Computed values

Calculations on BrLiSeSr in R3̄m with HSE06 hybrid DFT yield a computed minimum direct energy gap of 4.54 eV, a computed band gap with SOC of 4.18 eV and a computed smallest same-k valence-to-conduction gap with SOC of 4.40 eV. Calculations on marcasite-type RuSb₂ with r2SCAN meta-GGA yield a computed minimum direct energy gap of 0.60 eV and a computed band gap with SOC of 0.18 eV. In the lab, RuSb2 (Pnnm) shows a smallest direct gap of 0.79 eV (orthorhombic marcasite-type, single crystal, along c, infrared reflectivity) and a band gap of 0.29 eV (marcasite, single crystal, electrical resistivity). With HSE06 hybrid DFT, we obtain for Ac₃N₆P₂Sc in P3̄m1 a computed minimum direct energy gap of 2.06 eV, a computed band gap with SOC of 1.88 eV and a computed smallest same-k valence-to-conduction gap with SOC of 2.05 eV. Calculations on Mg₃MoO₆ in R3 with HSE06 hybrid DFT yield a computed minimum direct energy gap of 4.02 eV and a computed band gap with SOC of 3.82 eV. Calculations on LiMo₂O₈Sb in C2/c with r2SCAN meta-GGA yield a computed minimum direct energy gap of 2.11 eV and a computed band gap with SOC of 2.07 eV. Calculations on LiAcNpO5 in C2/c with HSE06 hybrid DFT yield a computed minimum direct energy gap of 3.90 eV. Calculations on BaBr₂H₆N₂ in R3̄m with HSE06 hybrid DFT yield a computed minimum direct energy gap of 5.60 eV and a computed band gap with SOC of 5.54 eV. With HSE06 hybrid DFT, we obtain for C12H19NO4 in P21 a computed minimum direct energy gap of 5.43 eV and a computed band gap with SOC of 5.43 eV.